Simulation summary

crystal	space group	system	experiment	functional	remark	result
Co4InP	P-6m2	-	-	SevenNet-0 (machine-learned potential)	-	lowest optical phonon at the zone centre (negative if imaginary) -114.1 cm⁻¹
tetragonal ThPt2Si2	I4/mmm	-	-	PET-OMat-S (machine-learned potential)	-	lowest optical phonon at the zone centre (negative if imaginary) 51.54 cm⁻¹
rhombohedral BiAl3O6	R3	-	-	DFT-PBE	-	lowest optical phonon at the zone centre (negative if imaginary) 125.4 cm⁻¹; mean electronic relative permittivity 4.749; long-wavelength refractive index (mean over directions) 2.179; birefringence (extraordinary less ordinary index) 0.000
orthorhombic FeZnSn8	C222	-	-	PET-OMat-S (machine-learned potential)	-	lowest optical phonon at the zone centre (negative if imaginary) 37.42 cm⁻¹
hexagonal TaCu	P-6m2	-	-	EAM (force field)	-	lowest optical phonon at the zone centre (negative if imaginary) 74.56 cm⁻¹
RuNi3GeSi3	Pm	-	-	MACE-MPA-0 (machine-learned potential)	-	lowest optical phonon at the zone centre (negative if imaginary) 120.0 cm⁻¹
orthorhombic Ga2AlP3	Imm2	+4.5% shear deformation between [001] and [100]	-	DFT-PBE	-	lowest optical phonon at the zone centre (negative if imaginary) 100.8 cm⁻¹; mean electronic relative permittivity 9.760
RbYS2	R-3m	-2% biaxial strain in the (11-20) plane	-	PET-OMAD-S (machine-learned potential)	-	lowest optical phonon at the zone centre (negative if imaginary) 81.91 cm⁻¹
alpha-GeTe	-	biaxial ε∥ = +1.5%, (0001) plane	-	DFT-PBE	-	lowest optical phonon at the zone centre (negative if imaginary) 75.16 cm⁻¹
MnGeO3	R3c	-	-	PET-OMat-S (machine-learned potential)	not the ground state	lowest optical phonon at the zone centre (negative if imaginary) 153.0 cm⁻¹
monoclinic HfMo2N3	C2/m	-	-	PET-OMat-S (machine-learned potential)	-	lowest optical phonon at the zone centre (negative if imaginary) 116.8 cm⁻¹
WC-type VN	P-6m2	-	-	DFT-PBEsol	-	lowest optical phonon at the zone centre (negative if imaginary) 576.7 cm⁻¹
MgGeO3	R-3	on the lattice of MgSiO3	unstrained MgGeO3 (phase not stated): refractive index 1.759 (at 589 nm, greatest principal value)	DFT (LDA)	-	lowest optical phonon at the zone centre (negative if imaginary) 223.4 cm⁻¹; mean electronic relative permittivity 3.402; long-wavelength refractive index (mean over directions) 1.844; birefringence (extraordinary less ordinary index) -0.056
Mg3SSe2	P3m1	-1.5% uniaxial strain along [11-20]	-	DFT-PBE	-	lowest optical phonon at the zone centre (negative if imaginary) 47.84 cm⁻¹; mean electronic relative permittivity 4.453
orthorhombic SnSi2C3	Imm2	-	-	PET-OMAD-S (machine-learned potential)	-	lowest optical phonon at the zone centre (negative if imaginary) 83.68 cm⁻¹
C11b WSi2	-	-2.25% uniaxial deformation along [100], cell otherwise fixed	-	DFT-PBE	doubtful: differences from other cells or methods may come from unequal k-meshes, smearings or other settings	lowest optical phonon at the zone centre (negative if imaginary) 266.3 cm⁻¹
Zr2SbN2	I4/mmm	at 2 GPa	-	DFT-r2SCAN	-	lowest optical phonon at the zone centre (negative if imaginary) 38.32 cm⁻¹
AlGaN2	P3m1	-1.5% uniaxial strain along [1-100], other dimensions held	Al0.5Ga0.5N (alloy, P63mc): electronic permittivity 4.4 (film, in the basal plane, infrared ellipsometry)	DFT-PBE	-	lowest optical phonon at the zone centre (negative if imaginary) 179.5 cm⁻¹; mean electronic relative permittivity 5.143; long-wavelength refractive index (mean over directions) 2.268
Li7TaSe6	R3	-	-	MACE-MPA-0 (machine-learned potential)	-	lowest optical phonon at the zone centre (negative if imaginary) 55.31 cm⁻¹
NiBr2	-	sheet	-	DFT-PBEsol	-	lowest optical phonon at the zone centre (negative if imaginary) 107.3 cm⁻¹
CdHgS2	P-4m2	on the lattice of CdHgSe2	-	Stillinger-Weber (force field)	-	lowest optical phonon at the zone centre (negative if imaginary) 98.15 cm⁻¹
trigonal CV2	P-3m1	biaxial ε∥ = +2.25%, (0001) plane	-	DFT-PBEsol	-	lowest optical phonon at the zone centre (negative if imaginary) 213.6 cm⁻¹
MgZn3O4	Amm2	-	-	DFT-PBEsol	-	lowest optical phonon at the zone centre (negative if imaginary) 51.40 cm⁻¹
rutile SnO2	-	biaxial ε∥ = -0.75%, (110) plane	-	DFT-PBEsol	-	lowest optical phonon at the zone centre (negative if imaginary) 92.46 cm⁻¹
B8N7P	Cm	-	-	PET-MAD-S 1.6 (machine-learned potential)	-	lowest optical phonon at the zone centre (negative if imaginary) 304.9 cm⁻¹
L10 NiFe	P4/mmm	-	-	DFT-PBEsol	-	lowest optical phonon at the zone centre (negative if imaginary) 212.8 cm⁻¹
tetragonal Sr2TiNbO6	P4/mmm	-	-	PET-OMat-S (machine-learned potential)	-	lowest optical phonon at the zone centre (negative if imaginary) 85.26 cm⁻¹
trigonal Zr2S3Se	P3m1	-	-	SevenNet-l3i5+D3(BJ) (machine-learned potential)	-	lowest optical phonon at the zone centre (negative if imaginary) 28.52 cm⁻¹
Zn2Hg2SeTe3	Pmm2	-	-	Stillinger-Weber (force field)	-	lowest optical phonon at the zone centre (negative if imaginary) 42.94 cm⁻¹
cubic K3Sb	-	under 4 GPa pressure	-	DFT-PBE	-	lowest optical phonon at the zone centre (negative if imaginary) 89.38 cm⁻¹
trigonal PbSiCSn	P3m1	-	-	PET-MAD-S 1.6 (machine-learned potential)	-	lowest optical phonon at the zone centre (negative if imaginary) 32.04 cm⁻¹
vacancy-ordered double perovskite Cs2PdI6	-	uniaxial strain ∥ [110]: -1%	-	DFT-PBEsol	-	lowest optical phonon at the zone centre (negative if imaginary) 27.76 cm⁻¹